Calculated properties

formula; space group; system; functional; remark; result; experimental value
BaSi(AsO4)2; C2/m; electrons; HSE06+SOC; -; "thermoelectric power at 900 K and a carrier density of 1e+18 cm⁻³ -540 uV/K; thermoelectric power at 900 K and a carrier density of 1e+19 cm⁻³ -343 uV/K; thermoelectric power at 900 K and a carrier density of 1e+20 cm⁻³ -161 uV/K"; -
CaTiB2O6; No. 148; -; DFT-r2SCAN; -; "phonon cut-off frequency ν_max 1398 cm⁻¹; maximum ω_LO(Γ) 1398 cm⁻¹; average phonon frequency ⟨ω⟩ 529 cm⁻¹; Debye temperature from the first moment of the phonon density of states 1015 K; largest frequency gap in the phonon band structure 221 cm⁻¹; ZPE 98.4 meV/atom"; -
zirconium rhodium boride ZrRh3B; No. 221; mobile holes (h⁺); r2SCAN+SOC; The undoped crystal's own electrons and holes change the coefficient by 10 μV/K or more up to 10²⁰ per cm³ at 300 K, up to 10²⁰ at 600 K and up to 10²¹ at 900 K, and the second set's often at heavier doping and lower temperature too. Those values, of which some even have their sign reversed, hang on the overlap, and on giving electrons and holes the same relaxation time. r2SCAN can close a real gap. HSE06 gives these bands no gap; "thermoelectric power at 600 K and a carrier density of 1e+18 cm⁻³ -5 uV/K; thermoelectric power at 600 K and a carrier density of 1e+19 cm⁻³ -3 uV/K; thermoelectric power at 600 K and a carrier density of 1e+20 cm⁻³ 25 uV/K; thermoelectric power at 600 K and a carrier density of 1e+21 cm⁻³ 111 uV/K"; -
hexagonal NiSe; P63/mmc; at 300 K; DFT-r2SCAN; -; "cubic force at classical thermal amplitudes (% of harmonic) 20; four-phonon share of heat-carrying phonon scattering in per cent 15; 100 × κ_C/(κ_P + κ_C) 3"; -
TlBS3; No. 14; mobile holes (h⁺); r2SCAN+SOC; -; "peak thermoelectric power factor per relaxation time at 300 K 5.6 ×10¹⁰ W/(m K² s); peak thermoelectric power factor per relaxation time at 600 K 13 ×10¹⁰ W/(m K² s); peak thermoelectric power factor per relaxation time at 900 K 18 ×10¹⁰ W/(m K² s)"; -
La3RuI3; P21/m; -; r2SCAN+SOC; The undoped crystal's own electrons and holes change the coefficient by 10 μV/K or more up to 10²⁰ per cm³ at 300 K, up to 10²⁰ at 600 K and up to 10²¹ at 900 K, and the second set's often at heavier doping and lower temperature too. Those values hang on the overlap, and on giving electrons and holes the same relaxation time. r2SCAN can close a real gap. HSE06 gives these bands a gap of 0.14 eV; "n_i at 300 K 5.4e+19 cm^-3; n_i at 600 K 1.7e+20 cm^-3; n_i at 900 K 3.4e+20 cm^-3"; -
WTeSe; No. 164; calculated at 300 K; r2SCAN+rVV10; -; "50% thermal conductivity accumulation frequency at 100 nm grain size 73 cm⁻¹; 90% thermal conductivity accumulation frequency at 100 nm grain size 111 cm⁻¹"; -
In4CdP4Se; No. 160; -; r2SCAN+rVV10 and r2SCAN; -; average energy of the polar longitudinal-optic modes 37 meV; -
Hg2AgBS4; No. 31; mobile holes (h⁺); r2SCAN+SOC; The undoped crystal's own electrons and holes change the coefficient by 10 μV/K or more up to 10¹⁸ per cm³ at 900 K, and the second set's often at heavier doping and lower temperature too. Those values hang on the gap, and on giving electrons and holes the same relaxation time. r2SCAN usually makes a gap too narrow. HSE06 gives these bands a gap of 1.63 eV; "thermoelectric power at 600 K and a carrier density of 1e+18 cm⁻³ 681 uV/K; thermoelectric power at 600 K and a carrier density of 1e+19 cm⁻³ 484 uV/K; thermoelectric power at 600 K and a carrier density of 1e+20 cm⁻³ 291 uV/K; thermoelectric power at 600 K and a carrier density of 1e+21 cm⁻³ 126 uV/K"; -
SrHfB2O6; No. 148; electron transport; HSE06+SOC; -; "thermoelectric power at 300 K and a carrier density of 1e+18 cm⁻³ -594 uV/K; thermoelectric power at 300 K and a carrier density of 1e+19 cm⁻³ -398 uV/K; thermoelectric power at 300 K and a carrier density of 1e+20 cm⁻³ -221 uV/K; thermoelectric power at 300 K and a carrier density of 1e+21 cm⁻³ -98 uV/K"; -
Cs4Bi2MnCl12; R-3m; -; r2SCAN+U+rVV10 and HSE06; -; highest polar LO phonon frequency 295 cm⁻¹; -
molybdenum oxide MoO3; No. 63; -; r2SCAN+SOC; -; "intrinsic electrical conductivity in the a direction divided by the relaxation time at 900 K 0.00016 ×10¹⁸ per Ω m s; relaxation-time-normalized electrical conductivity of the undoped crystal parallel to the b axis at 900 K 0.00017 ×10¹⁸ per Ω m s; intrinsic c-axis conductivity per unit relaxation time (σ_c/τ) at T = 900 K 0.00044 ×10¹⁸ per Ω m s"; -
zirconium ruthenium palladium antimonide Zr2RuPdSb2; No. 122; electron transport; r2SCAN+SOC; The undoped crystal's own electrons and holes change the coefficient by 10 μV/K or more up to 10¹⁸ per cm³ at 900 K, and the second set's often at heavier doping and lower temperature too. Those values hang on the gap, and on giving electrons and holes the same relaxation time. HSE06 gives these bands a gap of 1.14 eV; "thermoelectric power at 900 K and a carrier density of 1e+18 cm⁻³ -331 uV/K; thermoelectric power at 900 K and a carrier density of 1e+19 cm⁻³ -471 uV/K; thermoelectric power at 900 K and a carrier density of 1e+20 cm⁻³ -286 uV/K; thermoelectric power at 900 K and a carrier density of 1e+21 cm⁻³ -117 uV/K"; -
C2H7N4NaO2; No. 62; -; r2SCAN+rVV10; "has imaginary modes; without LO-TO splitting"; ω_max(Γ) 3577 cm⁻¹; -
magnesium indium aluminum telluride MgInAlTe4; No. 82; -; r2SCAN+rVV10 and r2SCAN; -; average energy of the polar longitudinal-optic modes 27 meV; -
ordered Mg0.25Hg0.5Cd0.25Te; No. 121; calculated at 300 K; r2SCAN+rVV10; -; "50% thermal conductivity accumulation frequency at 100 nm grain size 28 cm⁻¹; 90% thermal conductivity accumulation frequency at 100 nm grain size 69 cm⁻¹"; -
hafnium zinc nitride Hf3Zn3N; No. 227; -; DFT-r2SCAN; -; "DOS at E_F with SOC 0.46 per eV per atom; binding energy per atom relative to free atoms (SOC included) 4.69 eV atom⁻¹"; -
Ge3O4; No. 55; -; DFT-r2SCAN; -; "rms vibrational amplitude of germanium along a single axis at T = 0 K 0.039 Å; rms vibrational amplitude of oxygen along a single axis at T = 0 K 0.055 Å"; -
In2Te3O9; No. 62; -; DFT-r2SCAN; -; highest polar LO phonon frequency 736 cm⁻¹; -
ScPSe2S2; P-1; -; r2SCAN and r2SCAN+rVV10; -; static dielectric constant κ 9.2; -
O1-NiO2; P-3m1; O 1s core level, reference: IrO2, in space group 136; DFT-r2SCAN; -; "electron binding energy with the valence band edge E_v taken as zero 528.30 eV; BE shift -1.70 eV; initial-state BE shift -1.70 eV; core-level shift due to final-state effects 0.00 eV"; -
In2TeS5; P1; -; r2SCAN+rVV10; -; volume per atom 27.6 Å³/atom; -
ordered Sr0.5Ca0.5F2; No. 123; calculated at 300 K; DFT-r2SCAN; -; "lattice thermal conductivity κ_L 5.9 W/(m K); lattice thermal conductivity κ_pure of isotopically pure material 5.9 W/(m K); lattice thermal conductivity κ_L for 100 nm grains 4.3 W/(m K); lattice thermal diffusivity 2.4 mm²/s; volumetric specific heat at constant volume 2.50 MJ/(m³ K); heat-capacity-weighted phonon–phonon linewidth in per cent of frequency 3.3"; Sr0.5Ca0.5F2 (alloy, Fm-3m): thermal conductivity = 3.38 W/(m K) (295 K)
magnesium cobalt oxide Mg6CoO8; No. 225; -; r2SCAN+U; -; "energy above the ground-state hull 0.0 meV/atom; ρ_calc 3.81 g/cc"; -